Calculated properties

| Crystal | Space group | Case | Theory | Remark | Result | experimental value |
|---|---|---|---|---|---|---|
| Hf₂W₃Mn | No. 166 | - | DFT-PBEsol | without LO-TO splitting | highest phonon wavenumber at q = 0 (without LO–TO splitting) 306 1/cm | - |
| ordered In₀.₅Al₀.₅Au | No. 123 | - | DFT-PBEsol | without LO-TO splitting | highest phonon wavenumber at q = 0 (without LO–TO splitting) 246 1/cm | - |
| NiCuSb₂ | No. 164 | ε_biax = -1% in the (112̄0) plane | DFT-HSE06 | - | average volume per atom 18 Å³/atom | unstrained NiCuSb2 (P-3m1): volume 18.26 Å³/atom (diffraction) |
| Ti5In | P-62m | -0.5% biaxial strain in the (0001) plane | DFT-r2SCAN | - | density of states within about 0.2 eV of the Fermi energy 0.820 states/eV per atom; E_strain 0.693 meV per atom; average in-plane stress (tensile positive) -1.207 GPa | - |